Computed values

Calculations on the (110) surface of WGeSi [I4mm] (6.9 Å film) with PET-OMAD-S (machine-learned potential) yield a surface energy of 2.0 J/m2.
With PBE, we obtain for a vanadium substitutional on titanium in pyrophanite (MnTiO3) (substitution level 1/8) a unit-cell edge length a of 5.130 angstrom, a c-axis lattice parameter of 14.31 angstrom, an average distance from the impurity site to the 6 nearest atoms of 1.983 angstrom and a volume change per atom of -0.591 %.
Calculations on the (10-10) surface of CuZn [R-3m] (6.0 Å film) with PBE (remark: doubtful: it includes the strain energy of another functional's geometry) yield a surface energy of 1.0 J/m2.
Calculations on a calcium substitutional on cadmium in beta-CdH2O2 (substitution level 1/9) with HSE06@PBE yield a theoretical largest spacing between adjacent energy levels near the Fermi level of 3.497 eV and a theoretical E_gap (HOMO-LUMO) of 3.497 eV. In experiments on CdH2O2 (P-3m1), the band gap is 4.45 eV (nanostructure, 40 nm, optical absorption).
With PBEsol, we obtain for Hg4Mg5ZnS4Te6 [Pm] an average volume per atom of 29 Å3/atom.
Calculations on neutral lithium in an interstitial position in antifluorite Na2Te (24-atom supercell) with PBE+D3 (remark: doubtful) yield a net magnetic moment of the simulation cell (spin only) of 0.185 Bohr magnetons and a maximum spin magnetic moment on a single atom of 0.015 Bohr magnetons.
Calculations on PtGe2 [Pnnm] with SCAN yield a mean density of states in a window of roughly ±0.4 eV centred on EF of 0.345 states/eV per atom.
Calculations on the (11-20) facet of Ge3 S1 Se1 Te1 [P3m1] (4.0 Å thick film) with LDA (remark: doubtful: it includes the strain energy of another functional's geometry) yield a surface energy of 0.4 J/m2.
With HSE06@PBE, we obtain for the (110) facet of Cl3 Cs1 Sr1 [Cmcm] (8.3 Å thick film) a CBM depth below vacuum of 1.8 eV.
With PBE0@PBE, we obtain for the (100) facet of Bi1 Nb1 O8 Si2 [I-4m2] (10.3 Å thick film) a theoretical min. direct gap of 4.092 eV.
With WC, we obtain for the (001) facet of Hf4 N5 Sc1 [I4/m] (9.0 Å thick film) a work function φ of 1.9 eV.
With PBE, we obtain for the (010) facet of Mn1 Mo1 [Cmmm] (12.7 Å thick film) a theoretical E_gap of 0.0 eV.
With PBEsol, we obtain for Ir1 Ru1 [C2/m] a minimum nearest-neighbour distance of 2.668 angstrom.
With LDA, we obtain for a 2D form of Re1 S4 W1 [Pm] (2L) a work function φ of 4.5 eV.
Calculations on the (010) facet of ordered Hf0.5Ti0.5Si2 [Amm2] (7.2 Å thick film) with PBEsol yield a ⟨dNN⟩ of 2.486 angstrom, a geometric slab thickness excluding atomic radii of 5.952 angstrom and a minimum nearest-neighbour distance of 2.374 angstrom.
With SCAN, we obtain for a bismuth substitutional on silicon in Al1 Si1 Sr1 [P-6m2] (substitution level 1/8) a mean density of states in a window of roughly ±0.4 eV centred on EF of 0.399 states/eV per atom.
Calculations on Bi1 Sb5 Te9 [Cm] with PBE+D3(BJ) yield a mean interlayer distance of 9.975 angstrom.
Calculations on Fe4Ni [I4/mmm] with EAM (force field) yield a bulk modulus B of 202 GPa. Experimentally, Fe0.8Ni0.2 (alloy, ε (hcp), P63/mmc) has a bulk modulus of 171.8 GPa (high-pressure phase, extrapolated to zero pressure, diamond-anvil XRD).
Calculations on Fe1 Ni1 [P-6m2] with MACE-MPA-0 (machine-learned potential) yield an average volume per atom of 11 Å3/atom. Measurements on Fe1 Ni1 (P4/mmm) find a volume of 11.49 Å³/atom (diffraction).
Calculations on the (001) facet of pseudobrookite MgTi2O5 (15.0 Å thick film) with LDA+U yield a CBM depth below vacuum of 3.6 eV.
With r2SCAN, we obtain for a neutral Ga vacancy (next to 1 As and 3 Bi) in Ga2AsBi [R3m] (28-atom cell) a mean density of states in a window of roughly ±0.4 eV centred on EF of 0.200 states/eV per atom.
With AM05, we obtain for a neutral Ge vacancy in Si4C3Ge [P-43m] (64-atom cell, from the pure elements) (remark: doubtful: it includes the strain energy of another functional's geometry) a defect formation enthalpy ΔHf of 0.5 eV.
Calculations on Zr3CN [R-3] with PBEsol yield a mean density of states in a window of roughly ±0.2 eV centred on EF of 0.725 states/eV per atom.
Calculations on ordered Sn0.5Ge0.5O2 [Pmn21] with HSE06 yield a theoretical min. direct gap of 2.391 eV.